DFT results

When cubic lithium iodide [Fm-3m] is calculated with B3LYP, the calculated direct gap E_g,dir is 5.749 eV. Experimentally, it has a band gap of 6.0 eV.

When hexagonal ZrSiC2 [P63mc] is calculated with r2SCAN meta-GGA, the calculated direct gap E_g,dir is 1.052 eV.

When rhombohedral zirconium platinum sulfide (Zr3PtS8) [R-3m] (biaxially strained by -3% in the (11-20) plane) is calculated with HSE06@PBE, the calculated direct gap E_g,dir is 1.362 eV.

When tetragonal lanthanum yttrium aluminum oxide (LaYAl2O6) [P4/mmm] (external pressure of 4.5 GPa) is calculated with r2SCAN meta-GGA, the calculated direct gap E_g,dir is 4.104 eV.

When orthorhombic cesium potassium palladium bromide (CsKPdBr4) [Pmmm] (under +6.75% shear between [100] and [010]) is calculated with GGA-PBEsol, the calculated direct gap E_g,dir is 1.263 eV.

We ran GLLB-SC on monoclinic ordered Hf0.5Zr0.5Cl4 [P2] and found that its calculated direct gap E_g,dir is 6.058 eV.

We ran PBE0@PBE on α-gallium orthophosphate and found that its calculated direct gap E_g,dir is 7.699 eV. When it is measured, the band gap is 7.1 eV.

When monoclinic Al4PAsSb2 [Pm] is calculated with MS2, the calculated direct gap E_g,dir is 1.122 eV.

When monoclinic ordered Ga1.5Al0.5O3 [Cm] (-2% [010] uniaxial strain) is calculated with HSE06@PBE, the calculated direct gap E_g,dir is 4.616 eV. Experiment gives Ga1.5Al0.5O3 (alloy, monoclinic beta, C2/m) a band gap of 5.15 eV (film, XPS energy loss onset).

We ran PBE0@PBE on monoclinic ordered Ga0.5Al0.5Sb [Cm] (-1.6% [001] uniaxial strain) and found that its calculated direct gap E_g,dir is 1.455 eV.

When monoclinic bismuth titanium tungsten oxide (Bi2TiWO8) [C2] (-1.2% [010] uniaxial strain) is calculated with GGA-PBE, the calculated direct gap E_g,dir is 2.196 eV.

When orthorhombic SnZr2GeO8 [Cmm2] is calculated with HSE06@PBE, the calculated direct gap E_g,dir is 4.372 eV.